DFT results

Formula  Space group  System  experiment  Method  Remark  Ionization energy [eV]
KHgAs  No. 194  (11-20) facet, 9.0-Å-thick slab  -  DFT (PBEsol)  -  3.89
BiSc3Se2Te3S  -  sheet  -  PBE+SOC  doubtful  5.68
InSe  R3m  sheet, 1 layer  -  r2SCAN+rVV10  -  6.32
zinc blende aluminium arsenide  -  (1 1 0) facet, 8.1-Å-thick slab  AlAs (F-43m): ionisation energy 6 eV  DFT (PBEsol)  -  5.38
MgZn2S3  -  (010) film, about 12 Å thick ({110} on the underlying cubic axes), with Se for the outermost S  -  PBE0@PBE  -  6.71
Al8Te4SeS3  -  neutral Se-on-Te antisite (site 1 of 2) in a sheet, supercell of 32 atoms  -  HSE06@PBE  doubtful  5.62
HfPt2S6  No. 162  freestanding sheet, 2L  -  SCAN  -  6.35
SrGa2H2  No. 164  (11-20) facet, 4.4-Å-thick slab  -  WC  -  3.33
CaMgTe2  No. 156  (11-20) facet, 7.1-Å-thick slab  -  DFT (PBEsol)  -  5.29
cesium monoxide  No. 166  (11-20) facet, 8.5-Å-thick slab  -  r2SCAN meta-GGA  -  1.90
InCu3O2  No. 166  (0001) facet, 6.5-Å-thick slab  -  DFT (PBEsol)  -  4.81
W2MoS3Se3  -  sheet  -  DFT-LDA  doubtful  5.60
zinc-blende CdS  F-43m  (110) surface, 10.3 Å film  CdS (phase not stated): ionisation energy 6.7 eV (single crystal, (110) face, 1x1 surface)  DFT-LDA  -  6.14
2H-WS2  P63/mmc  sheet, 3 layers  WS2 (R3m): ionisation energy 5.74 eV (film, 1 layer)  DFT-LDA  -  5.46
chalcopyrite AGS  -  (1 1 0) facet, 8.2-Å-thick slab  -  DFT (PBEsol)  -  5.99
GeSb2STe3  No. 160  freestanding sheet, 2L  -  rev-vdW-DF2  doubtful  4.88
Al3PN2  No. 36  (1 1 0) facet, 15.1-Å-thick slab  -  PBE+D3(BJ)  -  5.66
Sn2GeSe6  P-31m  sheet, 1 layer  -  rev-vdW-DF2  -  6.10
BN  -  Si substituting for B in a sheet, 1 in 16  -  DFT (PBE)  doubtful  4.52
2H-GaCuO2  -  (10-10) facet, 5.2-Å-thick slab  -  DFT (PBE)  -  5.07
lonsdaleite (carbon)  -  (10-10) facet, H-capped slab of thickness 13.1 Å  -  r2SCAN meta-GGA  -  2.94
diamond-cubic germanium  -  (0 0 1) facet, H-capped slab of thickness 8.5 Å  -  PBE+D3(BJ)  -  4.81
ordered Hg0.5Zn0.5S  No. 186  (10-10) facet, 6.8-Å-thick slab  -  r2SCAN meta-GGA  -  5.74
Mg2CdO3  No. 71  (0 1 0) facet, 4.4-Å-thick slab  -  rVV10  -  5.23
ordered Cd0.5Hg0.5Te  -  thin (11-20)-oriented layer, approximately 7 Å thick, {110} in cubic notation, with selenium replacing the outermost tellurium  -  DFT (PBE)  -  5.45
stannic oxide  No. 152  (0001) facet, 6.4-Å-thick slab  SnO2 (P42/mnm): ionisation energy 8.6 eV  DFT (PBE)  -  8.02
AuAlSe2  No. 31  freestanding sheet, 2L  -  PBE+D3  -  4.81
magnesium metastannate  -  thin (0001)-oriented layer, ~10 Å thick, outermost Mg replaced by Cd  -  DFT (PBE)  -  5.79
wurtzite GaP  P63mc  (10-10) surface, 10.1 Å film  GaP (F-43m): ionisation energy 5.83 eV (photothreshold)  DFT (PBE)  -  5.26
Ga3P2As  No. 44  (0 1 0) facet, 17.8-Å-thick slab  -  revPBE  -  4.96
zinc-blende InP  F-43m  (110) surface, 6.3 Å film  ionisation energy 5.69 eV ((110) face, photoelectric threshold)  r2SCAN meta-GGA  -  5.43
theta-Al2O3  C2/m  (100) surface, 5.8 Å film  -  PBE+D4  -  6.97